Simulation summary

Compound & Space group & Case & Theory & Remark & Result & experimental value \\
\hline
yttrium lanthanum chloride (YLaCl$_6$) & P$\bar{6}$ & biaxially strained by +1% in the (0001) plane & DFT (PBE) & - & theoretical lowest direct bandgap 3.921 eV & - \\
scandium zinc aluminum oxide (ScZnAlO$_4$) & R3m & -3.6% (0001) biaxial strain, out-of-plane dimension fixed & r2SCAN meta-GGA & - & CBM effective mass 0.46 m_0 & - \\
Hf$_4$SnGeSi$_2$O$_{16}$ & P$\bar{4}$m2 & uniaxial [001] strain of -0.8% & DFT (PBEsol) & - & volume per atom 11 Å³ per atom & - \\
ordered Cd$_{0.5}$Zn$_{0.5}$I$_2$ & - & two-dimensional crystal & DFT (PBE) & - & avg. NN distance r$_{NN}$ 2.913 Å; vertical height h between the lowest and highest atoms 3.386 Å; lattice parameter a 4.210 Å; lattice constant b 7.322 Å; mean distance between the iodine site and the 3 closest atoms 2.955 Å & - \\
Ca$_2$Mn$_2$SbAs$_2$ & C2/m & - & DFT (PBE) & - & formation enthalpy -0.7 eV/atom & - \\
cubic LaAlO3 & Pm-3m & +2.25% biaxial strain in the (001) plane & BLYP+D4 & - & volume per atom 11 Å³ per atom & unstrained LaAlO3 (Pm-3m): volume = 11.11 Å³/atom (diffraction) \\
ordered Ge$_{0.75}$Si$_{0.25}$ & R3m & biaxially strained by -1.2% in the (11$\bar{2}$0) plane & GFN1-xTB (tight binding) & - & strain energy 3.032 meV per atom; average in-plane stress (tensile positive) -1.710 GPa & - \\
Cd$_6$SSe$_2$Te$_3$ & P3m1 & - & Stillinger-Weber (force field) & - & bulk modulus B 48 GPa & - \\
Cu2AlGaO4 & P-3m1 & - & BLYP & - & volume per atom 11 Å³ per atom & - \\
AlAs$_6$Ga$_4$In & Cm & +3.6% (001) biaxial strain & r2SCAN meta-GGA & - & theoretical bandgap 0.5 eV & - \\
aluminum telluride (Al$_4$Te$_3$) & R$\bar{3}$m & - & DFT (PBEsol) & - & volume per atom 24 Å³ per atom & - \\
niobium titanium vanadium oxide (Nb$_2$TiVO$_8$) & C2/m & - & DFT (PBE) & - & density of states N(E) averaged over approximately E$_F$ ± 0.4 eV 0.479 states/eV per atom; degree of spin polarisation around E$_F$ 56.79 %; maximum site-projected spin moment 1.793 μB & - \\
FeRuCo$_2$Ni$_2$ intermetallic & Pm & uniaxial [010] strain of +2% & DFT (PBE) & - & density of states N(E) averaged over approximately E$_F$ ± 0.2 eV 1.377 states/eV per atom; degree of spin polarisation around E$_F$ -28.54 %; maximum site-projected spin moment 2.395 μB; strain energy 3.611 meV per atom; stress along the uniaxial loading direction (positive for tension) 4.815 GPa & - \\
NbRuCuAl & Pmmm & +2.4% biaxial strain in the (001) plane & DFT (PBEsol) & - & volume per atom 15 Å³ per atom & - \\
NiSnOF$_5$ & C2/m & - & PBE+U & - & magnetic moment per atom 0.4 Bohr magnetons per atom & - \\
HfZrTiN3 & P3m1 & +2% uniaxial strain along [0001] & LAK & - & density of states N(E) averaged over approximately E$_F$ ± 0.2 eV 0.335 states/eV per atom & - \\
Sn$_3$GeSSe$_7$ & - & two-dimensional crystal & DFT (PBE) & doubtful & valence band maximum below the vacuum level 5.9 eV & - \\
Ba3Hf2SnO9 & P4/mmm & - & HSE06 hybrid DFT & - & theoretical bandgap 3.8 eV & - \\
scandium cobalt carbide (Sc$_3$CoC$_4$) & Immm & biaxially strained by -2% in the (001) plane & DFT (PBE) & - & longest center-to-vertex distance in the Co coordination polyhedron 2.049 Å; strain along the (001) plane normal 1.130 % & - \\
ordered W$_{0.5}$Mo$_{0.5}$ & Pmmm & -4.5% (100) biaxial strain, out-of-plane dimension fixed & PW91 & - & density of states N(E) averaged over approximately E$_F$ ± 0.2 eV 0.546 states/eV per atom & - \\
1T-SnSe$_2$ & - & biaxially strained by +1.5% in the (0001) plane & PBE+D3(BJ) & - & strain energy 3.747 meV per atom; average in-plane stress (tensile positive) 1.523 GPa & - \\
LiMnPO4 & Fdd2 & - & PW91 & not the ground state & formation enthalpy -2.2 eV/atom & - \\
calcium manganese fluoride (CaMnF$_4$) & I4/mcm & - & r2SCAN meta-GGA & - & maximum site-projected spin moment 4.218 μB & - \\
AuCu3-type ScIn3 & Pm-3m & +1% biaxial strain in the (001) plane & PET-MAD-S 1.6 (machine-learned potential) & - & strain energy 1.118 meV per atom; average in-plane stress (tensile positive) 0.799 GPa & - \\
PbGeO$_2$ & P4/nmm & - & rVV10 & - & theoretical bandgap 1.4 eV & - \\
zirconium nickel silicide (ZrNiSi$_2$) & Pmn2$_1$ & - & MACE-MPA-0 (machine-learned potential) & - & G$_{VRH}$ 67.06 GPa; Young's modulus (Voigt–Reuss–Hill average) 175.0 GPa & - \\
body-centered cubic Li & - & - & PBEsol+SOC & - & volume per atom 20 Å³ per atom & volume = 21.61 Å³/atom (293 K, diffraction) \\
Nb$_3$AsP$_2$ & Cm & Cm configuration, 50% heteroatomic pairs & PET-MAD-S 1.6 (machine-learned potential) & - & formation enthalpy -1.0 eV/atom & - \\
MnPt$_2$Ni$_9$ intermetallic & P$\bar{3}$m1 & - & SevenNet-l3i5 (machine-learned potential) & - & volume per atom 12 Å³ per atom & - \\
GaAl$_2$B$_3$N$_6$ & Amm2 & at p = 2 GPa & DFT-LDA & - & volume per atom 10 Å³ per atom & - \\
AlPO$_4$ & I$\bar{4}$ & - & DFT (PBEsol) & - & static k value 4 & AlPO4 (phase not stated): static permittivity = 3 (microwave dielectric ceramic) \\
AlB$_3$N$_3$Sb & Pmm2 & - & revPBE+D3(BJ) & - & formation enthalpy -0.1 eV/atom & - \\